First-principles data

Task: estimate the PBEsol result for ScMn₂SbO₆ in Fm3̄m (remark: not the ground state).
Answer: magnetic moment 1.0 μB per atom

Task: estimate the PBEsol result for TiV₂RuO₆ in R3.
Answer: magnetic moment 0.4 μB per atom

Q: What does LDA give for Ru3Co in Imm2?
A: The magnetic moment is 0.0 μB per atom.

Task: estimate the PBE result for VNiZn in Imm2 (at the lattice parameters of VNiAg).
Answer: magnetic moment 0.3 μB per atom

When unstrained V4GaS8 (F-43m) is measured, the saturation moment per atom is 0.062 μB.
Q: What does PBE give for V4GaS8 in F-43m (-1.2% uniaxial strain along [001])?
A: The magnetic moment is 0.4 μB per atom.

Q: What does PBE give for RhCoCuNi in Cm?
A: The magnetic moment is 0.8 μB per atom.

Task: estimate the PW91 result for TiVO₄ in Cmmm (under uniaxial strain of +1% in the [001] direction, other dimensions fixed).
Answer: magnetic moment 0.2 μB per atom

Q: What does PBE+rVV10L+U give for CdMnTe₂ in Cmmm ((100) plane strained biaxially by +2%, remaining dimensions unchanged)?
A: The magnetic moment is 0.0 μB per atom.

Task: estimate the LDA+U result for a sheet of CoNiBr4 (+2.25% biaxial strain in its plane).
Answer: magnetic moment 0.8 μB per atom

In the lab, Lu2MnNiO6 (P21/c) shows a saturation moment per atom of 0.52 μB (2.5 K, magnetometry).
Q: What does PBE+U give for Lu₂MnNiO₆ in P2₁/c?
A: The magnetic moment is 0.5 μB per atom.

Task: estimate the r²SCAN result for KNiMo2O8 in P-3m1.
Answer: magnetic moment 0.2 μB per atom

Task: estimate the PBEsol result for Be₃MnAu₃Ag in R3.
Answer: magnetic moment 0.0 μB per atom

Task: estimate the PBE result for Co2PtNi in Cmmm (-2.25% uniaxial strain along [001]).
Answer: magnetic moment 1.1 μB per atom

Q: What does PBE+U give for Mn8TlO13 in R-3?
A: The magnetic moment is 1.4 μB per atom.

Task: estimate the PBE result for Mo₁₁Fe₂Ni₁₃ in R3̄m.
Answer: magnetic moment 0.2 μB per atom

Q: What does LAK give for BiRuSc2O6 in R3?
A: The magnetic moment is 0.1 μB per atom.

Task: estimate the rev-vdW-DF2 result for CoCuTe₃ in C2/m ((001) in-plane biaxial strain of -2%).
Answer: magnetic moment 0.1 μB per atom

Task: estimate the r²SCAN result for K₆V₂O₇ in P2₁/c.
Answer: magnetic moment 0.0 μB per atom

Task: estimate the PBEsol result for Mn₂SeTe in Cm ((010) plane strained biaxially by +2%, remaining dimensions unchanged).
Answer: magnetic moment 0.0 μB per atom

Task: estimate the rVV10 result for a 2D sheet of chromium phosphorus tetrasulfide (CrPS₄) (both in-plane lattice constants changed by +1%).
Answer: magnetic moment 0.5 μB per atom

Q: What does rSCAN give for TiV3O8 in P2/m (at 15 GPa)?
A: The magnetic moment is 0.2 μB per atom.

Task: estimate the PBE result for Bi₂RuTiO₆ in P4/mmm.
Answer: magnetic moment 0.0 μB per atom

Q: What does PBEsol give for VZrTi2N4 in C2/m?
A: The magnetic moment is 0.1 μB per atom.

Q: What does PBEsol give for CaMnSn in P4/nmm (remark: not the ground state)?
A: The magnetic moment is 1.2 μB per atom.